DFT results

1. CaFeF5 in C2/c: r²SCAN+U calculated band gap 3.65 eV
2. Cs3AuPbGe3 in Pmm2: HSE calculated band gap 0.96 eV
3. Zr2TiNbAl2 in P-6m2: r²SCAN calculated band gap 0.00 eV
4. CsIrS2 in R3m: DD-r²SCANH with spin-orbit coupling calculated band gap 2.36 eV
5. Cs5Pb3F15 in R3m: r²SCAN calculated band gap 2.15 eV
6. ZnIn2Cl4 in P2_1: GGA-PBE calculated band gap 3.16 eV
7. Na2FeIO6 in R-3: r²SCAN calculated band gap 1.46 eV
8. schiavinatoite (NbBO4): HSE calculated band gap 4.30 eV
9. calcium chloride in Fm-3m: HSE calculated band gap 6.27 eV [expt.: CaCl2 (Pnnm): band gap 10.5 eV (single crystal, XPS and quantum yield)]
10. MgAu2O4 in I4_1/a: HSE calculated band gap 2.94 eV
11. CeOs4P12 in Im-3: HSE calculated band gap 0.72 eV [expt.: optical gap 0.3 eV (filled skutterudite, optical)]
12. W3Se4 in R-3: HSE calculated band gap 0.00 eV
13. KCr(SeO4)2 in C2/m: r²SCAN calculated band gap 2.69 eV
14. Ca2ZnN2 in I4/mmm: HSE calculated band gap 1.65 eV [expt.: band gap 1.6 eV (crystalline Ca2ZnN2, powder)]
15. CsCl-type MnZn: GGA-PBE calculated band gap 0.00 eV
16. CaB2S4 in I-4: DD-RSH-CAM calculated band gap 5.06 eV
17. MnCl2 in Cm: GGA-PBE calculated band gap 1.79 eV
18. BaPtF4 in I4/mcm: GW (G0W0@HSE06) calculated band gap 6.72 eV
19. Cu2PtBr6 in P-31m: r²SCAN+rVV10 calculated band gap 0.17 eV
20. L10 PtCd: r²SCAN calculated band gap 0.00 eV
21. TlScO2 in R-3m: HSE calculated band gap 1.46 eV
22. phosphorus oxynitride in R32: GGA-PBE calculated band gap 4.65 eV
23. magnesium indium telluride in I-4: HSE calculated band gap 2.03 eV
24. RaAc2O4 in Fd-3m: HSE calculated band gap 3.83 eV
25. Tl2AgGaF6 in Fm-3m: HSE calculated band gap 4.71 eV
26. Cs2LiYBi2 in P-4m2, start: r²SCAN: GW (G0W0@r²SCAN) calculated band gap 2.22 eV
27. Pr2OSe2 in P2_1/c: GW (G0W0@r²SCAN) (remark: 4f levels left out) calculated band gap 3.50 eV
28. AgBaYTe3 in Cmcm: HSE calculated band gap 1.36 eV
29. ScZrGe in Pnma: r²SCAN calculated band gap 0.00 eV
30. Gd2Mn2I in P6_3/mmc: GGA-PBE calculated band gap 0.00 eV
31. RbF3 in R-3m: HSE calculated band gap 4.26 eV
32. KTlTe2 in I4/mcm: HSE06 with spin-orbit coupling calculated band gap 0.58 eV